Computed values

With DFT-HSE06, we obtain for AlIn2N2Sb (Cm) a density of states N(E) averaged over approximately EF ± 0.4 eV of 0.089 states/eV per atom.
Calculations on a Pd-on-Si substitution (Pd_Si) in chalcopyrite MgSiP2 (site fraction 1/16) with DFT-HSE06 yield a computed maximum bandgap in the neighbourhood of the Fermi energy of 0.694 eV, a computed HOMO-LUMO energy gap ΔEHL of 0.694 eV, a net spin magnetic moment per cell of 2 μ_B and a max. atomic spin moment ms of 0.391 μ_B. Experimentally, undoped MgSiP2 (chalcopyrite, I-42d) has a band gap of 2.34 eV (UV-vis-NIR transmittance).
Calculations on a neutral interstitial C atom (C_i) in potassium hafnium tantalum oxide (K3HfTa2O9) (P-3m1) (45-atom cell, μi = μi(pure element)) with r2SCAN+SOC (remark: doubtful: it includes the strain energy of another functional's geometry) yield an energy of formation of -0.56 eV.
With r2SCAN+SOC, we obtain for barium copper antimonide (Ba3Cu4Sb4) (C2/m) (remark: doubtful: it includes the strain energy of another functional's geometry) a formation energy per atom of -0.68 eV/atom.
Calculations on a (100) slab of hafnium tungsten silicide (Hf2WSi2) (P4/mbm) (16.5 Å slab) with MS-PBEl yield a vacuum work function of 4.00 eV.
With PET-OMat-S (machine-learned potential), we obtain for intermetallic Ag8Sn (I4/mmm) a formation energy per atom of -0.01 eV/atom.
With TASK, we obtain for an atomically thin sheet of zirconium selenide (ZrSe2) (P6_3mc) (2-layer slab) an electron affinity (EA) of 4.84 eV. In the lab, ZrSe2 (P-3m1) shows an electron affinity of 5.02 eV ((001) face, photoemission threshold minus known band gap).
With DFT (LDA), we obtain for a neutral Sn vacancy defect (Vac_Sn) (site 2 of 2) in zirconium tin selenide (ZrSn4Se10) (P-3m1) (supercell of 45 atoms) (remark: doubtful: the cell's symmetry or starting geometry may have kept it from a lower structure) a net spin magnetic moment per cell of 0.223 μ_B and a max. atomic spin moment ms of 0.046 μ_B.
Calculations on intermetallic Ag3Cu (P4/mmm) with DFT-r2SCAN yield a formation energy per atom of 0.07 eV/atom.
With GW (G₀W₀@r2SCAN), we obtain for titanium tin sulfide (TiSnS4) (P222_1) a computed maximum bandgap in the neighbourhood of the Fermi energy of 2.815 eV and a computed HOMO-LUMO energy gap ΔEHL of 2.815 eV.
With DFT (LDA), we obtain for a neutral Se vacancy in Cd3ZnSe4 (P-43m) (32-atom cell) a computed maximum bandgap in the neighbourhood of the Fermi energy of 1.414 eV and a computed HOMO-LUMO energy gap ΔEHL of 1.414 eV.
With optPBE-vdW, we obtain for Sc4As3Te (P6_3/mmc) a density of states N(E) averaged over approximately EF ± 0.4 eV of 0.336 states/eV per atom.
With PET-OMat-S (machine-learned potential), we obtain for a neutral interstitial C atom (C_i) in titanium ruthenium oxide (TiRuO3) (R-3) (40-atom cell, μi = μi(pure element)) an energy of formation of 3.88 eV.
With DFT-PBEsol, we obtain for the (110) surface of ZnO (I4/m) (11.6 Å film) an electron affinity (EA) of 4.50 eV. As measured, ZnO (P63mc) has an electron affinity of 4.5 eV.
With DFT-PBEsol, we obtain for neutral Ge on the Al site (Ge_Al) in hafnium platinum aluminum germanide (Hf3PtAl3Ge2) (P31m) (27-atom cell, μi = μi(pure element)) an energy of formation of 0.87 eV.
Calculations on the (10-11) surface of hcp Ni (P63/mmc) (7.5 Å film) with DFT-PBEsol yield a vacuum work function of 5.07 eV. Experimentally, Ni (phase not stated) has a work function of 5.22 eV (one particular crystal face).